Within r2SCAN+rVV10, K2GeTe4 (space group P21/c) is found to have a net magnetic moment of 0.00 μB/atom.

Measurements on BaCO3 (Pnma) find a formation enthalpy of -291.3 kcal/mol (witherite, single crystal, 298 K). witherite (barium carbonate) was studied in HSE06, where its formation energy equals -2.37 eV/atom.

UFeIr₂(111) surface (space group P4/mmm) was studied in r2SCAN, where its surface energy equals 1.88 J/m2.

Within the Bethe-Salpeter equation (on r2SCAN's bands), Ba3Dy2O6 (space group I4/mmm) (gap: HSE06) is found to have a binding energy of the lowest singlet exciton by the Bethe-Salpeter equation of 0.639 eV, a separation of the lowest singlet from the first that isn't dark of 460 meV and a height of the lowest singlet exciton above the lowest triplet of 12.8 meV.

Within r2SCAN+U, Li4MnW3O12 (space group P1) is found to have a bulk modulus of 99 GPa.

When P4O10 (H-form, R3c) is measured, the density is 2.3 g/cm³. When P4O10 (amorphous) is measured, the cohesive energy is 1626.8 kcal/mol (atomization enthalpy at 298 K, thermochemical enthalpies). phosphorus(V) oxide (space group I4̄3m) (treated as non-magnetic) was studied in r2SCAN, where its density equals 1.95 g/cm³ and its cohesive energy equals 5.07 eV/atom.

SrAgO2 (space group C2/m) was studied in HSE06, where its computed band gap equals 1.90 eV.

Within r2SCAN, the (110) surface of BiGa2Se4 (space group P4/nnc) is found to have a surface energy of 0.28 J/m2.

As measured, NaCuO2 (C2/m) has a volume of 11.44 Å³/atom (diffraction). Within HSEsol, NaCuO2 (space group C2/m) is found to have a volume of 11.1 Å³/atom.

Within r2SCAN, Zr₃CuN(011) surface (space group Cmcm) is found to have a surface energy of 1.92 J/m2.

NaCuSe (space group P4/nmm) was studied in r2SCANh, where its computed band gap equals 1.22 eV.

Within DD-RSH-CAM, as a correction to r2SCAN, the (100) surface of Mg(SCN)2 (space group C2/c) is found to have an electron affinity by DD-RSH-CAM of 2.13 eV and an ionisation energy by DD-RSH-CAM at the most stable face of 8.02 eV.

LaGaSe₂ (space group R3̄m) was studied in DD-r2SCANH with spin-orbit coupling, where its computed band gap equals 1.67 eV.

Within the study of doping limits (r2SCAN+rVV10, against HSE06's band edges), Bi₂Ge₂Se₅ (space group P3̄m1) is found to have a n-type doping limit below the conduction-band bottom of 0.48 eV, a p-type doping limit above the valence-band top of 0.39 eV and a higher doping limit of 0.48 eV.

Within r2SCAN, BaGa₃Sn (space group I4mm) is found to have a volume of 24.9 Å³/atom.

Mg₈Cd₂₃ZnSe₃₂ (space group P4̄2m) was studied in HSEsol, where its computed band gap with spin-orbit coupling equals 1.82 eV, its density equals 5.11 g/cm³ and its energy above competing phases equals 11 meV/atom.

Within HSE06, AgCuGa2Al8S16 (space group I-4m2) is found to have a net magnetic moment of 0.00 μB/atom.

Within r2SCAN+rVV10, Cs₆K₇(112̄0) surface (space group P6₃/mmc) is found to have a surface energy of 0.13 J/m2.

YZr₂N₃(101̄) surface (space group C2/m) was studied in r2SCAN (remark: on (10−1), C next to Zr, H to N, Y and Zr), where its barrier to splitting gaseous CH4 in r2SCAN equals 0.949 eV, its barrier to splitting adsorbed CH4 in r2SCAN equals 1.09 eV and its transition-state energy for splitting CH4 in r2SCAN equals 0.95 eV.

Ni₅Cu₃ (space group R3̄m) was studied in r2SCAN, where its volume equals 10.8 Å³/atom.

Y2Cu5Al5 (space group Pmmm) was studied in RPBE, where its adsorption energy of O by RPBE equals -2.20 eV, its adsorption energy of NH2 by RPBE equals -0.85 eV and its adsorption energy of O less that of NH2 by RPBE equals -1.35 eV.

Within the study of a defect (r2SCAN, against HSE06's band edges), a vacant S site (VS) in CuInSiS₄ (space group I4̄) is found to have a defect's formation energy in mid-gap, under the growth that favours it of 1.24 eV.

LaCoNi₄ (space group Cmmm) was studied in r2SCAN, where its largest atomic moment equals 1.93 μB, its magnetisation equals 0.44 T, its size of the spin polarisation at Fermi level equals 48 % and its lead of parallel spins over the best other order equals 51 meV per magnetic atom.

LiBa₄CaSi₈B₄O₂₈(131̄) surface (space group Cm) was studied in r2SCAN (remark: perhaps lowered by a distortion), where its surface energy equals 0.97 J/m2.